Computed values

O3-ScNaO₂, at 2 GPa
functional: PET-OMat-S (machine-learned potential)
V/N: 11.8 Å3/atom
expt.: ScNaO2 (R-3m) at ambient pressure: volume = 11.77 Å³/atom (diffraction)

LiAg (space group I4₁/amd)
functional: PBE
V/N: 16.4 Å3/atom
expt.: LiAg (Pm-3m): volume = 15.90 Å³/atom (diffraction)

CdZn₂Ba₃ (space group P-3m1)
functional: LDA
V/N: 31.5 Å3/atom

Cd₄Te₃S (space group P-43m)
functional: PBEsol
V/N: 31.7 Å3/atom

tungsten (W) (space group Im-3m)
functional: PBE
V/N: 16.2 Å3/atom
expt.: volume = 15.85 Å³/atom (diffraction)

ZnCd₂Te₃ (space group I-4m2)
functional: PBEsol
V/N: 32.0 Å3/atom

IrRu (space group P4/mmm)
functional: MACE-MPA-0 (machine-learned potential)
V/N: 14.2 Å3/atom

rock-salt calcium sulphide (space group Fm-3m), +1.6% biaxial strain in the (111) plane
functional: PET-OMat-S (machine-learned potential)
V/N: 23.9 Å3/atom
expt.: unstrained CaS (Fm-3m): volume = 23.03 Å³/atom (diffraction)

antifluorite beryllium carbide, -1.5% biaxial strain in the (001) plane
functional: PET-OMat-S (machine-learned potential)
V/N: 6.6 Å3/atom
expt.: unstrained Be2C (Fm-3m): volume = 6.77 Å³/atom (diffraction)

WC-type niobium mononitride, +1% uniaxial strain along [11-20]
functional: LDA
V/N: 10.6 Å3/atom
expt.: unstrained NbN (P-6m2): volume = 10.44 Å³/atom (diffraction)

CuAu-ordered InGaP2 (space group P-4m2), -1% biaxial strain in the (001) plane
functional: LDA
V/N: 22.1 Å3/atom

BaAlSiH (space group P3m1)
functional: PBE
V/N: 21.2 Å3/atom

B4P3N (space group Cm)
functional: GFN1-xTB (tight binding)
V/N: 10.4 Å3/atom

pyrite-type ruthenium ditelluride
functional: MS2
V/N: 21.7 Å3/atom
expt.: volume = 21.75 Å³/atom (diffraction)

AlB2-type niobium diboride
functional: PBE
V/N: 9.2 Å3/atom

In₂Sr (space group P6₃/mmc)
functional: PBEsol
V/N: 28.6 Å3/atom

ZnLa (space group Pm-3m), at 4 GPa
functional: PET-OMAD-S (machine-learned potential)
V/N: 23.2 Å3/atom
expt.: ZnLa (Pm-3m) at ambient pressure: volume = 26.37 Å³/atom (diffraction)

Al₆ScLi (space group Fm-3m)
functional: PBE
V/N: 16.9 Å3/atom

rock-salt BaTe (space group Fm-3m)
functional: LDA
V/N: 40.6 Å3/atom
expt.: volume = 42.62 Å³/atom (diffraction)

rock-salt barium selenide, +0.5% biaxial strain in the (001) plane
functional: r2SCAN+D4
V/N: 36.7 Å3/atom
expt.: unstrained BaSe (Fm-3m): volume = 35.94 Å³/atom (diffraction)

niobium phosphide (NbP) (space group P-6m2)
functional: vdW-DF-C09
V/N: 15.8 Å3/atom

CdPb3F8 (space group Pm-3m)
functional: PET-OMAD-S (machine-learned potential)
V/N: 16.0 Å3/atom

θ-TaN (space group P-6m2), at 12 GPa
functional: PBEsol
V/N: 10.3 Å3/atom
expt.: TaN (P-6m2) at ambient pressure: volume = 10.78 Å³/atom (diffraction)

rock-salt hafnium monocarbide
functional: CHGNet 0.3.0 (machine-learned potential)
V/N: 12.6 Å3/atom

rock-salt hafnium mononitride, at 5 GPa
functional: r2SCAN
V/N: 11.4 Å3/atom
expt.: HfN (Fm-3m) at ambient pressure: volume = 11.53 Å³/atom (diffraction)

AlGaSb₂ (space group P-4m2), at 4 GPa
functional: PET-OMAD-S+D3(BJ) (machine-learned potential)
V/N: 26.1 Å3/atom

disilicon dinitride oxide (Si₂N₂O) (space group Cmc2₁), at 1.5 GPa
functional: PET-OMat-S (machine-learned potential)
V/N: 12.0 Å3/atom
expt.: Si2N2O (Cmc21) at ambient pressure: volume = 11.70 Å³/atom (diffraction)

B2 nickel monoaluminide (space group Pm-3m)
functional: SevenNet-0 (machine-learned potential)
V/N: 12.0 Å3/atom
expt.: volume = 11.96 Å³/atom (diffraction)

zinc(II) oxide (ZnO) (space group F-43m)
functional: PBE+D3(BJ)
V/N: 12.1 Å3/atom
expt.: ZnO (P63mc): volume = 11.90 Å³/atom (293 K, diffraction)

ZnHg₂S₃ (space group P3m1)
functional: Stillinger-Weber (force field)
V/N: 23.2 Å3/atom

bcc sodium, at 8 GPa
functional: EAM (force field)
V/N: 23.1 Å3/atom
expt.: Na (Im-3m) at ambient pressure: volume = 37.98 Å³/atom (78 K, diffraction)

Rh₃AgSc₄ (space group Im-3m)
functional: LDA
V/N: 16.3 Å3/atom